Computed values

[PBE+D3(BJ)] Bi2Sb2STe5 (Cm, No. 8), Mg_Sb center (site 1 of 2), 1 in 6: length of lattice vector a = 7.334 Å, b = 4.244 Å, c lattice constant = 19.72 Å, mean dopant-site bond length (CN = 6) = 2.969 Å, relative change in volume per atom = -1.319 %
[PBEsol] InAlAsSb (P3m1, No. 156), Ge_In center, 1 in 9: length of lattice vector a = 4.319 Å, c lattice constant = 7.044 Å, mean dopant-site bond length (CN = 4) = 2.589 Å, relative change in volume per atom = -0.587 %
[PBE] CoNiSi4 (P4/mmm), Ga substituting for Co, 1 in 4: length of lattice vector a = 3.872 Å, c lattice constant = 5.470 Å, mean dopant-site bond length (CN = 8) = 2.516 Å, relative change in volume per atom = 5.200 %
[PBE] Rb3Mn2Cl7 (I4/mmm, No. 139): length of lattice vector a = 5.097 Å, c lattice constant = 26.36 Å; vs lab value: a = 5.05, c = 26.14 Å (diffraction)
[PBEsol] wurtzite AlN (P63mc), under +1% of biaxial strain in the (0001) plane: length of lattice vector a = 3.138 Å, c lattice constant = 4.960 Å; vs lab value: unstrained AlN (hP4, P63mc): a = 3.11 Å
[PBE] LiIO3 (P63): length of lattice vector a = 5.533 Å, c lattice constant = 5.296 Å; vs lab value: a = 5.48, c = 5.17 Å (E2_3)
[PBE] Co2NiSi6 (P-3m1, No. 164), Fe_Co center, 12.5% Fe: length of lattice vector a = 3.794 Å, c lattice constant = 9.347 Å, mean dopant-site bond length (CN = 8) = 2.312 Å, relative change in volume per atom = 0.141 %
[PBE+D3(BJ)] HfZrTaSe6 (Cm, No. 8): length of lattice vector a = 18.83 Å, b = 3.614 Å, c lattice constant = 6.066 Å, density ρ = 7.436 g/cm3, average nearest-neighbor distance = 2.628 Å, β (conventional cell) = 90.01 °
[PBEsol] Heusler VMn2Al (Fm-3m) (remark: doubtful): length of lattice vector a = 5.740 Å; vs lab value: a = 5.897 Å (L2_1 Heusler, polycrystal, 298 K, annealed, X-ray diffraction)
[rVV10] VCr2Se2Te4 (C2/m): length of lattice vector a = 13.88 Å, b = 3.729 Å, c lattice constant = 9.027 Å, density ρ = 6.123 g/cm3, average nearest-neighbor distance = 2.602 Å, β (conventional cell) = 107.1 °
[r2SCAN] WGeSi (Cm): length of lattice vector a = 8.627 Å, b = 3.268 Å, c lattice constant = 12.66 Å, density ρ = 11.07 g/cm3, average nearest-neighbor distance = 2.615 Å, β (conventional cell) = 106.9 °
[PBEsol] Pt2PbO4 (P-1, No. 2), N_O center (site 4 of 4), 12.5% N: length of lattice vector a = 5.549 Å, b = 6.133 Å, c lattice constant = 6.660 Å, mean dopant-site bond length (CN = 3) = 1.938 Å, relative change in volume per atom = -0.442 %
[PBEsol] InGaSeTe, sheet: length of lattice vector a = 4.014 Å, separation of the outermost nuclei along the surface normal = 5.192 Å
[PBE] ZnSe, (110) film, about 12 Å thick: length of lattice vector a = 4.050 Å, b = 5.727 Å, average nearest-neighbor distance = 2.441 Å, separation of the outermost nuclei along the surface normal = 10.48 Å
[PBEsol] GeSi3O8 (Cmmm), Sb substituting for Si (site 2 of 2), 8.33% Sb: length of lattice vector a = 6.053 Å, b = 6.133 Å, c lattice constant = 5.557 Å, mean dopant-site bond length (CN = 6) = 2.034 Å, relative change in volume per atom = 4.300 %
[PBEsol] CoFe (Pm-3m, No. 221): length of lattice vector a = 2.797 Å, density ρ = 8.707 g/cm3, average nearest-neighbor distance = 2.423 Å, separation of the closest pair of atoms = 2.423 Å; vs lab value: a = 2.86 Å (wairauite), density 8.2 g/cm³ (wairauite)
[PBEsol] GeC (germanium carbide) (P-6m2, No. 187): length of lattice vector a = 3.200 Å, c lattice constant = 5.509 Å, density ρ = 5.754 g/cm3, average nearest-neighbor distance = 1.788 Å, average distance from Ge to its 3 nearest neighbors = 1.989 Å
[r2SCAN] wurtzite indium mononitride: length of lattice vector a = 3.548 Å, c lattice constant = 5.722 Å; vs lab value: a = 3.533, c = 5.693 Å (300 K)
[PBEsol] GaAl2As3 (Immm), Si substituting for Al, 25% Si: length of lattice vector a = 3.705 Å, b = 5.254 Å, c lattice constant = 11.28 Å, mean dopant-site bond length (CN = 6) = 2.573 Å, relative change in volume per atom = -0.761 %
[PBEsol] Sn3Ge3H2, two-dimensional structure: length of lattice vector a = 4.285 Å, b = 7.205 Å, separation of the outermost nuclei along the surface normal = 12.46 Å
[PBE] Sc5In2N7 (C2/m, No. 12), S_N center (next to 6 Sc), 1 in 14: length of lattice vector a = 10.79 Å, b = 3.280 Å, c lattice constant = 9.822 Å, mean dopant-site bond length (CN = 6) = 2.460 Å, relative change in volume per atom = 3.606 %
[r2SCAN] GaAlPAs (P3m1, No. 156), Ge_As center, 1 in 9: length of lattice vector a = 3.918 Å, c lattice constant = 6.502 Å, mean dopant-site bond length (CN = 4) = 2.425 Å, relative change in volume per atom = 0.188 %
[PBE] Ni2AlAs (Pmn21): length of lattice vector a = 3.537 Å, b = 5.360 Å, c lattice constant = 5.719 Å, density ρ = 6.719 g/cm3, average nearest-neighbor distance = 2.368 Å, separation of the closest pair of atoms = 2.344 Å
[PBEsol] SrScB4C4 (P4/m, No. 83), W_Sc center, 1 in 4: length of lattice vector a = 5.335 Å, c lattice constant = 3.496 Å, mean dopant-site bond length (CN = 16) = 2.624 Å, relative change in volume per atom = -2.210 %
[r2SCAN] InAlN2 (I-42d): length of lattice vector a = 4.707 Å, c lattice constant = 9.183 Å
[PBE] brunogeierite (GeFe2O4), Ag_Ge center, 1 in 4: length of lattice vector a = 8.561 Å, mean dopant-site bond length (CN = 4) = 2.190 Å, relative change in volume per atom = 3.858 %
[PBE] PdNi (Pmmn, No. 59): length of lattice vector a = 2.701 Å, b = 3.631 Å, c lattice constant = 5.427 Å, density ρ = 10.30 g/cm3, average nearest-neighbor distance = 2.551 Å, separation of the closest pair of atoms = 2.551 Å
[PBE] SrCrO2 (P4/mmm, No. 123): length of lattice vector a = 3.979 Å, c lattice constant = 3.471 Å
[PBEsol] TaN (tantalum(III) nitride) (P-3m1, No. 164), C_N center, under -1.5% of biaxial strain in the (0001) plane, 1 in 18: length of lattice vector a = 2.849 Å, c lattice constant = 5.897 Å, mean dopant-site bond length (CN = 6) = 2.208 Å, relative change in volume per atom = -0.018 %
[PBE] CdSnP2 (cadmium tin diphosphide) (R3m, No. 160): length of lattice vector a = 4.229 Å, c lattice constant = 20.55 Å, density ρ = 4.589 g/cm3, average nearest-neighbor distance = 2.533 Å, separation of the closest pair of atoms = 2.477 Å; vs lab value: CdSnP2 (chalcopyrite, I-42d): density 4.86 g/cm³ (from lattice constants)
[PBE] TiMoCoAl5 (P4/mmm), Sc substituting for Mo, 1 in 4 (remark: doubtful): length of lattice vector a = 3.811 Å, c lattice constant = 8.394 Å, mean dopant-site bond length (CN = 12) = 2.924 Å, relative change in volume per atom = 3.572 %
[PBEsol] FeCo3 (P-6m2): length of lattice vector a = 2.454 Å, c lattice constant = 8.066 Å